Cd4STe3 [Pm, no. 6] by revTPSS → calculated band gap 0.00 eV
ScBN2 [P3m1, no. 156] by LDA → E_f -1.09 eV per atom
B2 CoFe by r2SCAN (remark: doubtful: it includes the strain energy of another functional's geometry) → E_f -0.22 eV per atom
SnCdS2 [P4mm, no. 99], at a pressure of 1 GPa by rev-vdW-DF2 → mean atomic volume 23.3 Å³ per atom
strontium selenate (SrSeO4) [F-43m, no. 216], keeping the BaSeO4 lattice by PBEsol → average nearest-neighbor distance 1.906 Å, mean distance between the strontium site and the 12 closest atoms 3.135 Å
OsSb2 [Pnnm] by PET-MAD-S 1.6 (machine-learned potential) → mean atomic volume 21.8 Å³ per atom; vs lab value: volume 21.24 Å³/atom (298 K, diffraction)
Ni2HgSe3 [P-3m1, no. 164] by PET-OMat-S (machine-learned potential) → bulk elastic modulus 43 GPa
Ga2AlP2Sb [P3m1, no. 156] by RPBE → mean atomic volume 24.5 Å³ per atom
CdZnO2 [R3m] by PET-OMat-S (machine-learned potential) → mean atomic volume 14.6 Å³ per atom
Sr3Ti2ZrO9 [P4/mmm, no. 123], at a pressure of 4 GPa by PET-MAD-S 1.6 (machine-learned potential) → mean atomic volume 12.5 Å³ per atom
Ta3NbS8 [Imm2] by PBE+D3(BJ) → unit-cell edge length a 3.297 Å, lattice constant b 23.37 Å, c lattice constant 5.723 Å, density ρ 6.722 g/cm^3, average nearest-neighbor distance 2.462 Å
Ag2Cu3AuSn2 [Pm, no. 6], (001) in-plane biaxial strain of -0.5% by CHGNet 0.3.0 (machine-learned potential) (remark: doubtful: it relaxed to a cell whose proportions differ from the given one's by over 8%) → mean atomic volume 17.2 Å³ per atom
A15 Nb3Pt, at a pressure of 8 GPa by LAK → mean atomic volume 17.5 Å³ per atom; vs lab value: Nb3Pt (Pm-3n) at ambient pressure: volume 17.16 Å³/atom (diffraction)
GeSi5N8 [R-3m, no. 166], (0001) in-plane biaxial strain of +1.6% by PBE → unit-cell edge length a 5.650 Å, c lattice constant 13.64 Å, density ρ 4.295 g/cm^3, average nearest-neighbor distance 1.847 Å, min. Ge–1NN distance 1.981 Å, distance from Ge to its farthest first-shell neighbor 1.981 Å
Na2O [Fm-3m] by MACE-MPA-0 (machine-learned potential) → mean atomic volume 14.6 Å³ per atom; vs lab value: volume 14.25 Å³/atom (diffraction)
Fe2Pt2Ni [I4mm, no. 107], keeping the Fe2Co2Ni lattice by PBEsol → average nearest-neighbor distance 2.352 Å, mean distance between the platinum site and the 14 closest atoms 2.661 Å
KLaTi2O6 [P4/mmm, no. 123], P4/mmm-ordered, unlike-pair fraction 33% by RPBE → calculated band gap 2.02 eV
Mn2Fe3Co3 [Pmm2], +3.6% uniaxial strain along [100], other dimensions held by r2SCAN → net magnetic moment μ 2.41 μB/atom
ScAsSe2Te [R3m, no. 160] by r²SCAN+rVV10 → hole conductivity effective mass (directional harmonic mean) 0.408 mₑ
tungsten disulfide (WS2) [P63/mmc, no. 194], (0001) in-plane biaxial strain of +3.6%, no out-of-plane cell relaxation by MS2 → hole conductivity effective mass (directional harmonic mean) 0.549 mₑ; vs lab value: WS2 (single layer, P63/mmc): hole mass 0.39 m_e (monolayer, film, 300 K, parabolic fit of ARPES bands)
TaMo3S5Te3 [Pm, no. 6], under uniaxial strain of +2.4% in the [100] direction, other dimensions fixed by r²SCAN+D3(BJ) → calculated band gap 0.00 eV
BiAlSb2Te6 [R3m, no. 160], (0001) in-plane biaxial strain of +1.6% by r²SCAN+D3(BJ) → unit-cell edge length a 4.292 Å, c lattice constant 60.69 Å, density ρ 6.407 g/cm^3, average nearest-neighbor distance 2.983 Å, min. Al–1NN distance 2.795 Å, distance from Al to its farthest first-shell neighbor 3.014 Å
ZrSeTe, atomically thin sheet by HSE06 → calculated direct gap E_g,dir 1.472 eV
α-Si3N4 [P31c], +0.5% biaxial strain in the (0001) plane by GFN1-xTB (tight binding) → E_strain 0.617 meV per atom, average in-plane stress (tensile positive) 1.756 GPa
Ag4FCl3 [P4/mmm, no. 123], (110) in-plane biaxial strain of +0.5% by PBEsol → perpendicular strain ε_⊥ along the (110) normal -0.594 %
CoNbSe4, atomically thin sheet by PBEsol → net magnetic moment μ 0.07 μB/atom
PbSi2N4 [Pm] by PBEsol → density ρ 6.232 g/cm^3, average nearest-neighbor distance 1.830 Å, unit-cell edge length a 7.608 Å, lattice constant b 3.091 Å, c lattice constant 8.060 Å, ∠(a, c) of the conventional cell 116.1 deg
SnTiSe4 [I-4, no. 82] by RPBE (remark: doubtful: it includes the strain energy of another functional's geometry) → E_f -0.55 eV per atom
Li3Pb [Fm-3m, no. 225] by r²SCAN+D3(BJ) → bulk elastic modulus 29 GPa
HfZrTiS6, atomically thin sheet by PBE → electron band mass 0.55 mₑ
MgHgZnS3 [P3m1, no. 156], (0001) in-plane biaxial strain of -0.8% by PBE → calculated band gap 0.97 eV
Ni6ZnAlC2 [P4/mmm, no. 123] by PW91 → D(E) averaged from about 0.2 eV below to about 0.2 eV above E_F 0.535 states/eV per atom